According to LDA, tetragonal Ag2BrCl (P4/mmm) has a bulk modulus B0 of 62 GPa.
At the MACE-MPA-0 (machine-learned potential) level, HfZrGe2O8 (P422) shows a bulk modulus B0 of 223 GPa.
At the SevenNet-l3i5 (machine-learned potential) level, rhombohedral ZnCdO2 (R3m) shows a bulk modulus B0 of 111 GPa.
At the PET-OMat-S (machine-learned potential) level, B2 nickel monoaluminide shows a bulk modulus B0 of 158 GPa. In experiments on NiAl (Pm-3m), the bulk modulus is 166 GPa.
According to PET-OMat-S (machine-learned potential), trigonal Sn2CuAu (P-3m1) has a bulk modulus B0 of 74 GPa.
According to PBE, SnGe2Se2Te (P3m1) has a bulk modulus B0 of 33 GPa.
According to AM05, trigonal GaIn2Sb3 (P3m1) has a bulk modulus B0 of 43 GPa.
According to PBEsol, tetragonal Sn2CuZr (P4/nmm) has a bulk modulus B0 of 105 GPa.
At the PET-OMat-S (machine-learned potential) level, MoGeSi (P21/m) shows a bulk modulus B0 of 164 GPa.
According to PBE+D3(BJ), monoclinic ZnMgCl4 (C2/m) has a bulk modulus B0 of 24 GPa.
At the MACE-MPA-0 (machine-learned potential) level, orthorhombic Ga2In2P3As (Cmm2) shows a bulk modulus B0 of 70 GPa.
At the PET-OMAD-S (machine-learned potential) level, hexagonal ZnMg7 (P-6m2) shows a bulk modulus B0 of 39 GPa.
According to PET-MAD-S 1.6 (machine-learned potential), monoclinic TiZrGe2Si2 (C2) has a bulk modulus B0 of 111 GPa.
According to MACE-MPA-0 (machine-learned potential), cubic CdMg3O4 (Pm-3m) has a bulk modulus B0 of 141 GPa.
At the SevenNet-0 (machine-learned potential) level, rhombohedral Zn3Cd2MgO6 (R3) shows a bulk modulus B0 of 112 GPa.
At the SevenNet-l3i5 (machine-learned potential) level, cubic Zr3HfC4 (Pm-3m) shows a bulk modulus B0 of 229 GPa.
At the PET-OMAD-S (machine-learned potential) level, monoclinic TaTiGe2Si2 (C2) shows a bulk modulus B0 of 149 GPa.
According to PET-MAD-S 1.6 (machine-learned potential), CdHgZnTe3 (Imm2) has a bulk modulus B0 of 41 GPa.
At the PET-MAD-S 1.6 (machine-learned potential) level, wurtzite magnesium selenide shows a bulk modulus B0 of 47 GPa. Experiment gives MgSe (Fm-3m) a bulk modulus of 62.8 GPa (powder, energy-dispersive X-ray diffraction under pressure).
According to MACE-MPA-0 (machine-learned potential), monoclinic Zn2CdMg3O6 (Cm) has a bulk modulus B0 of 149 GPa.
At the PBE level, monoclinic MoW2Si6 (C2/m) shows a bulk modulus B0 of 214 GPa.
According to PET-OMAD-S (machine-learned potential), rhombohedral Sn3CuAu2 (R-3c) has a bulk modulus B0 of 85 GPa.
At the SevenNet-0 (machine-learned potential) level, monoclinic Al4AsSb3 (Cm) shows a bulk modulus B0 of 52 GPa.
At the MACE-MPA-0 (machine-learned potential) level, rhombohedral Zn4CdS4Te (R3m) shows a bulk modulus B0 of 54 GPa.
According to PET-OMAD-S (machine-learned potential), K4Ag2AsP (Amm2) has a bulk modulus B0 of 22 GPa.
According to MACE-MPA-0 (machine-learned potential), In4Al3GaP8 (P3m1) has a bulk modulus B0 of 78 GPa.
According to LDA, trigonal Ga2AsBi (P3m1) has a bulk modulus B0 of 54 GPa.
According to PBEsol, rhombohedral AgLaF4 (R-3m) has a bulk modulus B0 of 61 GPa.
According to r²SCAN, rhombohedral Ge4TeSe3 (R3m) has a bulk modulus B0 of 33 GPa. In the lab, Ge4TeSe3 (alloy, P63mc) shows a bulk modulus of 20 GPa (synchrotron powder XRD in a diamond anvil cell).
At the PET-MAD-S 1.6+D3(BJ) (machine-learned potential) level, monoclinic PdPtTe4 (P21/c) shows a bulk modulus B0 of 77 GPa.
At the SevenNet-l3i5+D3(BJ) (machine-learned potential) level, In5GaSe6 (Cm) shows a bulk modulus B0 of 29 GPa.
According to Stillinger-Weber (force field), monoclinic Cd6Se3Te2S (Cm) has a bulk modulus B0 of 50 GPa.